According to TASK, Fe replacing W (next to 6 Se) in W2SSe3 (P3m1) (doped with 25% iron) (remark: doubtful: the moment doesn't fit the electron count, so bands are partly filled on this k-mesh) has a calculated gap between filled and empty levels of 0.000 eV. According to HSE06@PBE, a 2D slab of Mo4SSe7 (Cm) (2-layer-thick film) (remark: doubtful) has an electron affinity of 3.5 eV. According to MACE-MPA-0 (machine-learned potential), AlAs has a volume of 23 Å³/atom. When AlAs (F-43m) is measured, the volume is 22.67 Å³/atom (diffraction). According to r2SCAN meta-GGA, AlInSb2 (P-4m2) has a volume of 32 Å³/atom. According to DFT (PBE), a (11-20)-oriented LiCrPBr surface (P3m1) (slab thickness = 7.0 Å) (remark: doubtful: it includes the strain energy of another functional's geometry) has a surface energy of 0.5 J/m2. According to DFT (PBEsol), a (100)-oriented Zr2Ni2In surface (P4/mbm) (slab thickness = 3.6 Å) has a mean distance to the nearest neighbour of 2.516 Å, a distance between the film's outermost nuclei of 1.986 Å and a shortest distance between two atoms of 2.471 Å. At the r²SCAN+rVV10 level, GaAl3P3As (R3m) shows a calculated smallest direct gap of 2.216 eV. At the DFT (PBE) level, ZrN (P63/mmc) shows a density of states within about 0.4 eV of the Fermi level of 0.281 states/eV per atom. At the DFT (PBE) level, a (110)-oriented RhCuAl2 surface (P4/mmm) (slab thickness = 4.2 Å) (remark: doubtful: it includes the strain energy of another functional's geometry) shows a surface energy of 1.4 J/m2. According to SCAN, a (110)-oriented IrMoO5 surface (Amm2) (slab thickness = 4.1 Å) (remark: doubtful: it includes the strain energy of another functional's geometry) has a surface energy of 0.8 J/m2. According to DFT (PBE), a (010)-oriented CoPt2Al2 surface (Imm2) (slab thickness = 5.6 Å) has a work function of 4.7 eV. At the DFT (PBEsol) level, Ba replacing La in rock-salt LaSb (substituted fraction x = 1/16) (remark: doubtful) shows a density of states within about 0.4 eV of the Fermi level of 0.253 states/eV per atom.